First-principles data

| Formula | Space group | System | Functional | Remark | Result | expt. |
|---|---|---|---|---|---|---|
| (0 0 1)-oriented Al₃P₂S₂Tl surface | I4̄m2 | - | r2SCAN+rVV10 | - | semilocal ionisation energy 4.18 eV; semilocal electron affinity 2.11 eV | - |
| (1 1 1)-oriented L12 PbPt₃ surface | - | - | r²SCAN | - | surface energy 1.06 J/m2 | - |
| BiCa₂I | P6₃/mmc | - | HSE06 | - | calculated least direct gap 1.63 eV | - |
| La₃Sn | Pm3̄m | - | PBE | - | volume 32.1 Å³/atom | volume = 33.65 Å³/atom (diffraction) |
| Zn2ThGe4O12 | P4/nbm | - | HSE06 | - | net moment 0.00 μB/atom | - |
| Ge with 30% Si, doped with 10^15.2 cm⁻³ Ga, grown at 700 °C with 10^−2 bar of hydrogen, annealed at 675 °C | - | - | VASP (PBEsol) | an upper limit | log10 of the compensating charge per cm³ 12 | - |
| AuPd | Pmma | - | r²SCAN | - | net moment 0.00 μB/atom | - |
| (0 0 1)-oriented PPd₈ surface | Pnma | - | r²SCAN | - | work function 4.72 eV | - |
| Hg₂O₄Si | Fddd | - | HSE06 | - | calculated band gap 2.91 eV | - |
| Ge₂Ni₂Tm | I4/mmm | - | PBEsol | - | volume 15.3 Å³/atom | - |
| CuIrO₂ | R3̄m | - | r²SCAN | - | volume 12.2 Å³/atom | - |
| ZrGeO4 | I41/a | - | r2SCAN+rVV10 | - | volume 10.4 Å³/atom | volume = 10.41 Å³/atom (diffraction) |
| ClFMn | Pmmn | - | r2SCAN+rVV10 | - | volume 18.6 Å³/atom | - |
| HfO2: monoclinic HfO2 with 1 F and 2 H added, in charge state +1, structure b81dc5 | - | - | Our DFT code (PBEsol) | - | energy from the start -0.66 eV | - |
| N₂Na₂O₅ | C2 | - | r²SCAN | - | energy of formation -0.94 eV/atom | - |
| La3AsS3 | C2 | - | a search for surface states (r2SCAN+rVV10) | - | calculated part of the gap that surface states fill 0.00 eV; calculated reach of filled surface states into the gap 0.00 eV; calculated reach of empty surface states into the gap 0.00 eV | - |
| Rh2O3(II)-type In₂O₃ | - | - | r²SCAN | - | calculated band gap 1.58 eV | In2O3 (cubic, Ia-3): band gap = 2.8 eV (direct) |
| Cu: the Cu(100) surface with 1 Cu, 1 O and 1 H added, structure 0b3895 | - | - | r²SCAN | - | energy from the start -1.25 eV | - |
| (0001)-oriented CsPt₃Tl₅ surface | P6/mmm | another termination | r²SCAN | - | surface energy 0.25 J/m2 | - |
| rock salt CTa | - | - | PBE | - | net moment 0.00 μB/atom | - |
| Au3P2 | R-3m | compare: mixture | LDA against the same mixture | - | energy in LDA above the mixture of its competing phases -29 meV per atom | - |
| (1 1 0)-oriented RhSSb surface | Pmn2₁ | - | r2SCAN+rVV10 | - | ionization energy 5.08 eV | - |
| Be₂IrPt | Fm3̄m | - | r²SCAN | - | net moment 0.00 μB/atom | - |
| CsGe₄Ni₄Th | P4/mmm | - | r2SCAN+rVV10 | - | largest atomic moment 0.11 μB; magnetisation 0.05 T; size of the spin polarisation at Fermi level 17 %; lead of parallel spins over the best other order 1 meV per magnetic atom | - |